Task: estimate the GW (G0W0 from HSE06) result for Mg4SeSTe2 in Ama2.
Answer: theoretical bandgap energy 3.4 eV

Q: What does HSE12 give for Sc3Zr3VBi2 in P-62m?
A: The theoretical bandgap energy is 0.0 eV.

When GaTaO4 (P2/c) is measured, the band gap is 4.61 eV (powder, diffuse reflectance).
Q: What does DFT-HSE06 give for gallium tantalate (GaTaO4) in P1, no. 1?
A: The theoretical bandgap energy is 4.5 eV.

Task: estimate the HSE12 result for NbCr3Cu2S8 in R-3m, no. 166 (remark: doubtful).
Answer: theoretical bandgap energy 0.3 eV

Task: estimate the PBEsol+DMFT result for KTlInTiCl6 in R3 (+2% biaxial strain in the (11-20) plane, other dimensions held).
Answer: theoretical bandgap energy 1.0 eV

Q: What does DFT-HSE06 give for Sr2Ca4SeTe5 in C2/m (+2% uniaxial strain along [010])?
A: The theoretical bandgap energy is 2.3 eV.

Q: What does DFT-PBEsol give for VHfS3Te in P3m1, no. 156 (+3% biaxial strain in the (0001) plane)?
A: The theoretical bandgap energy is 0.0 eV.

Task: estimate the optB88-vdW result for ZnCdMg4S6 in P2/m, no. 10 (at 8 GPa).
Answer: theoretical bandgap energy 1.5 eV

Q: What does DFT-PBEsol give for In5Ga2As2Sb5 in R3m, no. 160 (at 1.5 GPa)?
A: The theoretical bandgap energy is 0.0 eV.

Task: estimate the mBJ result for Au3ScO6 in P-1, no. 2.
Answer: theoretical bandgap energy 1.8 eV

Task: estimate the HSE12 result for Ga4NP2As in Cm, no. 8.
Answer: theoretical bandgap energy 0.7 eV

Q: What does DFT-HSE06 give for SrCuMnGe2 in I-4m2 (+1% uniaxial strain along [001])?
A: The theoretical bandgap energy is 0.0 eV.

Q: What does DFT-PBEsol give for TaNb3As4 in Cm (on the lattice of TaNb3P4)?
A: The theoretical bandgap energy is 0.0 eV.

Task: estimate the DD-RSH-CAM result for Mg4Zn4S7Se in P3m1 (-1.5% biaxial strain in the (10-10) plane).
Answer: theoretical bandgap energy 3.8 eV

Q: What does DFT-HSE06 give for AuCs5O2Te in P4/mmm, no. 123 (+1.5% uniaxial strain along [001], other dimensions held)?
A: The theoretical bandgap energy is 2.2 eV.

In experiments on unstrained CuGaO2 (Pna21), the band gap is 1.47 eV (powder, diffuse reflectance absorption edge).
Task: estimate the DFT (LDA) result for copper gallium oxide (CuGaO2) in Pna21, no. 33 (-2.4% uniaxial strain along [001]) (remark: doubtful: the gap is so narrow that the bands may be crossed or inverted).
Answer: theoretical bandgap energy 0.1 eV

Q: What does DFT-HSE06 give for L12 AlPt3 (-0.8% biaxial strain in the (110) plane)?
A: The theoretical bandgap energy is 0.0 eV.

Q: What does SCAN+rVV10 give for Mn2Ti in Fd-3m, no. 227 (spins up-up-down-down)?
A: The theoretical bandgap energy is 0.0 eV.

Q: What does DFT-r2SCAN give for AlCsSe2 in C2/c, no. 15?
A: The theoretical bandgap energy is 3.4 eV.

Task: estimate the LAK result for YGaIn2N4 in Amm2, no. 38.
Answer: theoretical bandgap energy 0.9 eV

Task: estimate the DFT-r2SCAN result for BaVH6 in R-3.
Answer: theoretical bandgap energy 0.0 eV

Task: estimate the PBEsol0 result for Be4Zn2Se5Te in P3m1 (+1% biaxial strain in the (0001) plane).
Answer: theoretical bandgap energy 3.5 eV

Q: What does vdW-DF2 give for AgKH3 in I4/mmm, no. 139?
A: The theoretical bandgap energy is 0.9 eV.

In the lab, unstrained SrHfO3 (cubic perovskite, Pm-3m) shows a band gap of 6.1 eV.
Q: What does DFT-r2SCAN give for tetragonal strontium hafnate in I4/mcm, no. 140 (-1.5% uniaxial strain along [110])?
A: The theoretical bandgap energy is 4.7 eV.